Simulation summary

| compound | symmetry | case | functional | result | measured |
|---|---|---|---|---|---|
| Y2O3 | P-421c, no. 114 | - | HSE06@PBE | calculated VBM–CBM gap 4.9 eV | Y2O3 (Ia-3): band gap 5.6 eV (approximate) |
| ZrTiO4 | P-4m2, no. 115 | at 5 GPa | GW (G₀W₀@PBE) | calculated direct gap E_g,dir 3.980 eV | ZrTiO4 (alloy, Pbcn) at ambient pressure: band gap 3.65 eV (diffuse reflectance at room temperature) |
| trigonal Se | P3221, no. 154 | -1.5% uniaxial strain along [11-20] | r²SCAN+D3(BJ) | lattice constant c 5.030 Å; mass per unit volume 4.887 g/cc; mean nearest-neighbour distance 2.384 Å; shortest Se–neighbor distance in the first coordination shell 2.384 Å; maximum first-shell bond length around selenium 2.386 Å; mean strain normal to the load axis 0.426 % | unstrained Se (P3121): density 4.82 g/cm³ (298 K); unstrained Se (γ, P3121): a = 4.36, c = 4.96 Å |
| CoPt4Ni3 | P4mm, no. 99 | - | PET-OMat-S (machine-learned potential) | elastic stiffness c44 101.7 GPa; polycrystalline Poisson's ratio ν (Hill average) 0.328; longitudinal sound velocity v_l (polycrystalline) 4.427 km/s; polycrystalline transverse sound velocity 2.241 km/s; Debye temperature (elastic) 315.0 K | - |